We ran HSEsol on NbS2Cl2 (C2/m) and found that its total magnetic moment per atom is 0.00 μ_B/atom.

We ran r²SCAN on monoclinic Cr2AsP3 (#4) and found that its largest atomic magnetic moment is 2.27 μ_B, its saturation magnetic polarisation J_s is 0.00 T and its min(E_non-FM) − E_FM is -146 meV per magnetic atom.

When orthorhombic Ac2ZrSeS4 (#26) is calculated with HSE, the calculated energy band gap is 0.96 eV.

We ran r²SCAN on tetragonal tantalum oxyphosphate and found that its density is 5.84 g cm⁻³, its energy above the convex hull of competing phases is 20 meV per atom and its cohesive energy is 6.44 eV atom⁻¹.

When monoclinic KTaSe3 (#14) is calculated with HSE, the calculated energy band gap is 0.57 eV.

When orthorhombic LaSbSe (#62) is calculated with r2SCAN+rVV10, the density is 6.73 g cm⁻³, the energy above the convex hull of competing phases is -115 meV per atom, the cohesive energy is 5.01 eV atom⁻¹ and the DOS at the Fermi level is 0.02 per eV per atom.

We ran HSE on monoclinic SrGeV2O8 (#12) and found that its calculated energy band gap is 4.62 eV.

When Li2ZnB2O5 (C2221) is calculated with r²SCAN, the density is 3.75 g cm⁻³, the energy above the convex hull of competing phases is 37 meV per atom and the cohesive energy is 5.46 eV atom⁻¹.

We ran GGA-PBE on hexagonal TmNi2Be3 (#191) and found that its bulk modulus B_0 is 127 GPa.

We ran r²SCAN on triclinic Ga6P7H3 (#1) and found that its E_form is -0.36 eV atom⁻¹.

We ran rev-vdW-DF2 on orthorhombic scandium oxybromide (#59) and found that its E_form is -2.90 eV atom⁻¹.

When tetragonal KRh2P2(001) (#139) is calculated with GGA-PBE, the surface energy γ is 0.31 J/m2.

As measured, Pt (Fm-3m) has a volume of 15.09 Å³/atom (diffraction). We ran r²SCAN on fcc platinum and found that its volume per atom is 15.3 A^3/atom.

We ran r²SCAN on tetragonal Mn3Pd4Sn (#139) and found that its largest atomic magnetic moment is 4.21 μ_B, its saturation magnetic polarisation J_s is 0.00 T, its magnitude of the spin polarisation of the Fermi-level density of states is 0.0 % and its min(E_non-FM) − E_FM is -23 meV per magnetic atom.

In experiments on LiInSn (F-43m), the volume is 24.80 Å³/atom (diffraction). When half-Heusler LiInSn is calculated with GGA-PBE, the volume per atom is 26.2 A^3/atom.

We ran HSE on orthorhombic RbCeAuSe3 (#63) and found that its calculated energy band gap is 1.38 eV.